DFT results

pyrolusite (MnO2) by PBEsol => density of states within about 0.4 eV of the Fermi energy 0.276 states/eV per atom, largest local spin magnetic moment μ_spin 2.424 Bohr magnetons [measured: ordered moment = 2.34 μB (rutile, for Mn, neutron scattering)]
B2 YAu (space group Pm-3m), neutral Y vacancy, 32-atom cell by PBEsol => density of states within about 0.4 eV of the Fermi energy 0.661 states/eV per atom
Hf2SiAs3 (space group P-4m2) by revTPSS => density of states within about 0.4 eV of the Fermi energy 0.295 states/eV per atom
NiPdGeSi (space group Pmn21, no. 31) by r2SCAN => density of states within about 0.4 eV of the Fermi energy 0.290 states/eV per atom
GeIn2Te4, sheet by WC => density of states within about 0.4 eV of the Fermi energy 0.289 states/eV per atom
ZnMg3Se4 (space group Pm-3m, no. 221) by PBEsol (remark: doubtful) => density of states within about 0.4 eV of the Fermi energy 0.068 states/eV per atom
Ba2CaOsO6 (space group Fm-3m), Cs substituting for Ba, 1 in 8 by PBE (remark: not the ground state; doubtful) => density of states within about 0.4 eV of the Fermi energy 0.430 states/eV per atom, near-EF spin polarization 49.31 %
delta3-MoN, neutral V_Mo (site 2 of 2), 32-atom host supercell by PBEsol => density of states within about 0.4 eV of the Fermi energy 0.434 states/eV per atom
AlInCTe (space group R3m, no. 160), neutral V_In, 28-atom host supercell by PBEsol => density of states within about 0.4 eV of the Fermi energy 0.245 states/eV per atom
SnPt2Mn2Sb (space group R3m, no. 160) by PBEsol => density of states within about 0.4 eV of the Fermi energy 0.397 states/eV per atom, near-EF spin polarization 23.99 %, largest local spin magnetic moment μ_spin 3.670 Bohr magnetons
NiPdPtCo (space group Pmmm, no. 47), Al_Ni, 25% Al doping by PBEsol => density of states within about 0.4 eV of the Fermi energy 1.331 states/eV per atom, near-EF spin polarization -66.59 %, net μ_spin per cell 12.17 Bohr magnetons, largest local spin magnetic moment μ_spin 1.972 Bohr magnetons
Hf4C3N (space group Pm-3m, no. 221), Sn_Hf (next to 4 C and 2 N), 1 of 16 replaced by PBE => density of states within about 0.4 eV of the Fermi energy 0.196 states/eV per atom